Calculated properties

Within Tersoff (force field), GaAs (P4_2/mnm) is found to have a volume of 23.9 Å3/atom. As measured, GaAs (F-43m) has a volume of 22.59 Å³/atom (diffraction).
GaAl3As3Sb (P3m1) (+1.2% biaxial strain parallel to (0001)) was studied in r²SCAN, where its volume equals 24.9 Å3/atom.
SrLiAs (P63/mmc) was studied in HISS, where its volume equals 23.6 Å3/atom. Measurements on SrLiAs (Pnma) find a volume of 23.13 Å³/atom (295 K, diffraction).
ω-Ti was studied in HSE, where its volume equals 16.9 Å3/atom. In experiments on Ti (P63/mmc), the volume is 17.64 Å³/atom (diffraction).